We ran r2SCAN on the (150) YGe₃ surface in #63 and found that its work function φ is 3.93 eV.
When a neutral Mn vacancy in MnFeAl12 in Amm2 (Mn-rich) is calculated with r2SCAN, the formation enthalpy is 2.26 eV.
We ran r²SCAN+rVV10 on Al₂CaBr₈ in #12 and found that its volume is 33.0 Å³ per atom.
When the (113) Zn₂RhCe surface in #63 is calculated with r2SCAN, the surface energy γ is 1.27 J/m².
When Nb₄CoTe₄ in #55 is calculated with r²SCAN+rVV10, the Wulff shape elongation is 7.4, the flatness of the Wulff construction is 1.07, the area fraction of the dominant facet family in the Wulff shape is 54 %, the average surface energy γ_avg of the Wulff particle is 0.24 J/m², the formation energy of a 5-nanometer particle is -0.410 eV/atom and the ECS sphericity is 0.63.
When Ni₃Ca₂O₈ in #12 (face: (1 0 0)) is calculated with a learned potential, on slabs that it relaxed and DFT didn't, the average surface energy of the equilibrium crystal shape from slabs relaxed with a machine-learned potential rather than DFT is 1.29 J/m², the percentage area of the dominant form in the equilibrium habit, from slabs optimised with a machine-learned interatomic potential and not DFT is 32 %, the equilibrium morphology flatness from MLFF-optimised slabs without DFT re-optimisation is 1.03, the elongation of the equilibrium crystal shape from slabs relaxed with a machine-learned potential rather than DFT is 1.22, the Wulff shape sphericity (MLIP-relaxed slabs, no DFT relaxation) is 0.93 and the relative area of the {100} form in the equilibrium morphology (slabs optimised with a machine-learning force field, not by DFT) is 7 %.
When Be₁₅Zn₁₆CaSe₃₂ in #82 is calculated with B3LYP, the volume is 21.1 Å³ per atom.
When the (311̄) Au₂NaSb₂ surface in #12 is calculated with r²SCAN+rVV10, the work function φ is 4.45 eV.
When Sn2Te5 in C2/m is calculated with r2SCAN, the volume is 32.2 Å³ per atom.
We ran DD-r²SCANH on CaSiO₃-walstromite and found that its calculated band gap is 8.67 eV.
When the (130) surface of YCu4Si2 in Cmmm is calculated with r2SCAN, the work function φ is 4.06 eV.
When the (112) Ga₇Pd₄Y₃ surface in #12 is calculated with r²SCAN+rVV10, the work function φ is 4.09 eV.
We ran r²SCAN+U on Ba5Co5O14 in C2 (remark: the magnetic order is undecided) and found that its magnetic moment is 0.38 μB/atom.
We ran r²SCAN+rVV10 on the (100) Y₂La₂O surface in #123 and found that its surface energy γ is 1.05 J/m².
We ran r2SCAN on Al₄Au₃Zr₂ in #14 (NM calculation) and found that its ρ_calc is 9.29 g/cm^3, its crystal binding energy relative to isolated atoms is 4.61 eV/atom and its DOS at the Fermi level is 0.302 per eV per atom.
We ran r2SCAN on Zn₂TiZr in #123 and found that its ρ_calc is 6.69 g/cm^3, its energy above the convex hull of competing phases is 19 meV/atom, its crystal binding energy relative to isolated atoms is 3.60 eV/atom and its DOS at the Fermi level is 0.18 per eV per atom.
We ran the study of adsorption in HSE06 (starting from r²SCAN's structures) on the (111) BiNiHf surface in #216 and found that its hybrid-DFT (HSE06) adsorption energy for *H is -0.864 eV.
We ran r²SCAN, against HSE06's band edges on interstitial oxygen in SnLa₃O₆ in #148 and found that its acceptor ionisation energy (E_A − E_V) is 1.41 eV and its trap depth of the deepest defect level, relative to the nearest band edge is 1.41 eV.
When Li2MgSiO4 in Pc is calculated with r2SCAN, the volume is 10.2 Å³ per atom. In the lab, Li2MgSiO4 (P21/c) shows a volume of 10.51 Å³/atom (diffraction).
When the (112̄0) BiAs surface in #160 is calculated with rev-vdW-DF2, the surface energy γ is 0.67 J/m².
We ran r2SCAN on Al₄PtDy₂Si₂ in #139 and found that its bulk modulus K is 106 GPa.
When In₂GeSe in #122 is calculated with r²SCAN+rVV10, the volume is 29.2 Å³ per atom.
We ran r²SCAN+U on Mo₄Gd₂O₁₅ in #2 and found that its calculated lowest direct bandgap is 2.93 eV.
We ran r²SCAN, against HSE06's band edges on an interstitial tellurium atom in MgCa₃O₄ in #65 and found that its depth of the donor charge transition level from the CBM is 3.32 eV, its acceptor ionisation energy (E_A − E_V) is 4.47 eV and its trap depth of the deepest defect level, relative to the nearest band edge is 2.29 eV.